Calculated properties

Crystal  Space group  Case  experimental value  Theory  Remark  Result
BaO$_{6}$SrTi$_{2}$  Fm$\bar{3}$m, No. 225  -  -  WC  doubtful: it includes the strain energy of another functional's geometry  E$_{form}$ -3.22 eV/atom
In  I4/mmm, No. 139  +1.5% biaxial strain in the (001) plane  -  PET-OMAD-S (machine-learned potential)  doubtful  E(ε) − E(0) 0.228 meV atom⁻¹; average in-plane stress (tensile positive) 0.099 GPa
CrHf$_{2}$N$_{3}$  P$\bar{3}$m1, No. 164  +4.5% biaxial strain in the (0001) plane  -  PET-OMat-S (machine-learned potential)  -  volume per atom 11.2 Å³/atom
marcasite-type RuAs2  Pnnm  -  volume = 16.61 Å³/atom (diffraction)  AM05  -  volume per atom 16.6 Å³/atom
Pb2TiSnO6  Pmm2  -  -  DFT-r2SCAN  -  calculated smallest direct gap 2.732 eV
Co$_{3}$Fe$_{3}$Si$_{2}$  R3m, No. 160  -1.5% biaxial strain in the (0001) plane  unstrained Fe1.5Co1.5Si (alloy, Fm-3m): saturation moment per atom = 1.405 μB (1.8 K, SQUID magnetometry)  DFT (LDA)  -  magnetic moment 1.31 μB/atom
Al$_{6}$As$_{6}$GaP  Cm, No. 8  -  -  GFN1-xTB (tight binding)  -  modulus of rigidity (Hill average) 29.71 GPa; E$_{VRH}$ 77.46 GPa; ν (Hill average) 0.304; hardness (Vickers, empirical estimate) 4.485 GPa; longitudinal sound speed in the polycrystalline material 5.227 km/s; aggregate shear-wave velocity V$_{S}$ 2.775 km/s
Co$_{3}$Fe$_{2}$Ni  P3m1, No. 156  +1.5% biaxial strain in the (11-20) plane  -  DFT-PBE  -  lattice parameter a 2.532 Å; c-axis lattice parameter 12.58 Å; mass density 8.370 g/cm^3; mean nearest-neighbour distance 2.480 Å; minimum first-shell distance around Ni 2.480 Å; longest Ni bond length in the first coordination shell 2.548 Å
GeNi$_{4}$Si$_{3}$  Pm, No. 6  -2.4% biaxial strain in the (001) plane  -  DFT-PBEsol  -  longest Ni bond length in the first coordination shell 2.776 Å; lattice strain Δd/d$_{0}$ of the (001) planes 2.787 %
Au$_{3}$Na$_{5}$O$_{4}$  I4/mmm, No. 139  -  -  DFT-PBE  -  calculated bandgap energy 0.20 eV
AlGaP$_{2}$  P3m1, No. 156  -  -  DFT-PBE  -  volume per atom 20.9 Å³/atom
Sr2ScBiO6  P4/mmm  -  -  MACE-MPA-0 (machine-learned potential)  -  volume per atom 14.7 Å³/atom
Cr$_{2}$K$_{3}$LiO$_{8}$  P$\bar{3}$m1, No. 164  -  -  DFT-PBE  -  min. optical phonon freq. at Γ (imag. as negative) 26.24 1/cm; mean high-frequency relative permittivity 2.897; n$_{avg}$ (long-wavelength limit, mean over directions) 1.702; n$_{e}$ − n$_{o}$ 0.009
Hf2ZrSnO8  P-4m2  -  -  DFT-PBE  doubtful  directionally averaged hole effective mass (harmonic mean) 1.339 m₀
SrAl4  I4/mmm  -0.8% biaxial strain in the (100) plane  -  PET-MAD-S 1.6 (machine-learned potential)  -  volume per atom 22.0 Å³/atom
wurtzite AlN  P63mc  -1.6% biaxial strain in the (10-10) plane  unstrained AlN (hexagonal, P63mc): band gap = 6.28 eV (0 K)  DFT-PBE  -  calculated smallest direct gap 4.122 eV
L12 MnPt$_{3}$  Pm$\bar{3}$m, No. 221  -  volume = 14.83 Å³/atom (diffraction)  DFT-r2SCAN  -  volume per atom 15.0 Å³/atom
CuZn3O4  Cm  -  -  DFT (LDA)  doubtful: it includes the strain energy of another functional's geometry  E$_{form}$ -1.34 eV/atom
BiSb$_{3}$SeTe$_{5}$  Cm, No. 8  -  -  PBE+D3(BJ)  -  E$_{form}$ -0.12 eV/atom
Au$_{2}$CuIn$_{3}$Sn$_{6}$  Cm, No. 8  -  -  MACE-MPA-0 (machine-learned potential)  -  volume per atom 26.3 Å³/atom
Cs2AgCrCl6  P-3m1  +2% uniaxial strain along [11-20]  -  DFT (LDA)  -  magnetic moment 0.30 μB/atom
Ge$_{3}$Si$_{5}$  Cm, No. 8  +1% uniaxial strain along [100]  -  DFT (LDA)  -  volume per atom 20.8 Å³/atom
CuAu-ordered AsGa$_{2}$P  -  -  -  GFN1-xTB (tight binding)  -  volume per atom 23.2 Å³/atom
HgInO  P4/mmm, No. 123  -  -  SevenNet-l3i5 (machine-learned potential)  doubtful: it relaxed to a cell whose proportions differ from the given one's by over 8%; without LO-TO splitting  highest-frequency Γ mode without LO–TO splitting 284 1/cm
Cd$_{5}$HgS$_{6}$  Cm, No. 8  -  -  DFT-r2SCAN  -  lattice parameter a 7.216 Å; lattice parameter b 12.50 Å; c-axis lattice parameter 7.216 Å; mass density 5.168 g/cm^3; mean nearest-neighbour distance 2.548 Å; β (conventional cell) 109.5 °
GePd$_{2}$  P6$_{3}$/mmc, No. 194  -  -  RPBE  -  average DOS within approximately ±0.2 eV of the Fermi level 0.555 states/eV per atom
GeO$_{3}$Sn  R32, No. 155  -  -  HSE06@PBE  -  calculated bandgap energy 1.41 eV
Mo$_{2}$Nb  Fmmm, No. 69  on the lattice of WMo2  -  vdW-DF-cx  -  average DOS within approximately ±0.2 eV of the Fermi level 0.527 states/eV per atom; average band velocity magnitude at E$_{F}$ 8.282 10⁵ m/s
NiSi$_{4}$TiZr$_{2}$  Pm, No. 6  -4.5% biaxial strain in the (100) plane  -  DFT (LDA)  -  average DOS within approximately ±0.2 eV of the Fermi level 0.529 states/eV per atom
MoS$_{3}$SeW  P3m1, No. 156  -1.5% biaxial strain in the (0001) plane, other dimensions held  -  GFN1-xTB (tight binding)  doubtful: it relaxed to a cell whose proportions differ from the given one's by over 8%  E(ε) − E(0) 5.290 meV atom⁻¹; average in-plane stress (tensile positive) -3.283 GPa
N$_{2}$TiZr$_{3}$  Pm, No. 6  -1.2% biaxial strain in the (010) plane  -  DFT-PBEsol  -  calculated bandgap energy 0.00 eV
PtS$_{2}$Se$_{2}$Sn  P3m1, No. 156  -  -  DFT-PBE  doubtful: it includes the strain energy of another functional's geometry  E$_{form}$ -0.31 eV/atom